compound, space group, case, measured, theory, remark, result
PtCu2, P-3m1, "(11-20) surface, 5.4 Å film", -, PBE, -, DOS within ~0.2 eV of E_F 0.416 states/eV per atom
MgGeP2, I-42d, -, "MgGeP2 (sphalerite, F-43m): band gap 2.0 eV", HSE06@PBE, -, calculated smallest direct gap 2.101 eV
TiAlN2, P3m1, "(11-20) surface, 9.5 Å film", -, PBEsol, -, DOS within ~0.2 eV of E_F 0.410 states/eV per atom
ordered ZnSe0.5Te0.5, Pmn2_1, "(100) surface, 8.3 Å thick layer", "bulk ZnSe0.5Te0.5 (alloy, F-43m): band gap 2.12 eV", HSE06@PBE, -, calculated bandgap 3.00 eV
In6P3Sb2As, Cm, -, -, PBEsol, -, min. optical phonon freq. at Γ (imag. as negative) 41.23 cm^-1
gallium(III) arsenide, -, "(110) surface, 18.4 Å thick layer", "surface energy 0.76 J/m² (single crystal, (110) face, double cantilever beam)", r²SCAN, -, surface formation energy 0.73 J/m2
Pd2TeS3, P21, "(001) surface, 18.6 Å film", -, optB88-vdW, "doubtful: the cells may differ in a second way, such as a distortion that only some of them made, so their differences needn't come from the stated change", DOS within ~0.2 eV of E_F 0.368 states/eV per atom
CrCS, Pmn21, -, -, PBEsol, doubtful: the cell's symmetry or starting geometry may have kept it from a lower structure, formation energy 0.20 eV atom⁻¹
BiSbS2I2, Pmc21, -, -, HSE06, -, calculated largest E_g near the Fermi energy 2.347 eV; calculated HOMO-LUMO gap 2.347 eV
GeSiO4, Cmmm, "neutral Ge vacancy, 24-atom cell, from the pure elements", -, SevenNet-0 (machine-learned potential), -, defect formation energy 10.92 eV
NaZnSb, P4/nmm, "Au substituting for Zn, 1 in 8", -, r²SCAN, -, cell length a 4.395 Å; cell parameter along the c axis 7.496 Å; average bond length at the dopant site (4 nearest neighbors) 2.840 Å; volumetric strain based on volume per atom -0.449 %
In2NP, Pmc21, -, -, PBE, -, mean atomic volume 20.8 A^3/atom
NiFe, Pmmn, "(100) surface, 6.3 Å thick layer", -, PBEsol, -, net magnetic moment μ 1.72 μ_B/atom
YScCo4B4, P4/mmm, "hafnium atom occupying an yttrium lattice site (HfY), 1 in every 4 substituted", -, r²SCAN+SOC, -, DOS within ~0.4 eV of E_F 0.425 states/eV per atom
HfZrN2, C2/m, "(010) surface, 7.9 Å film", -, r²SCAN, -, surface formation energy 2.64 J/m2
ordered Zr0.5Ti0.5O2, Pmn2_1, "(100) surface, 5.8 Å thick layer", "bulk Zr0.5Ti0.5O2 (alloy, Pbcn): band gap 3.65 eV (diffuse reflectance at room temperature)", HSE06, -, calculated smallest direct gap 5.798 eV